Formula & Space group & Theory & Estimated energy of Eu²⁺'s 5d-4f emission [eV] \\
\hline
Rb$_2$LiPS$_4$ & P4$_2$/nnm & an estimate of Eu²⁺'s light (r²SCAN+U ΔSCF and a learned potential's force constants, scaled to measurement) & 2.13 \\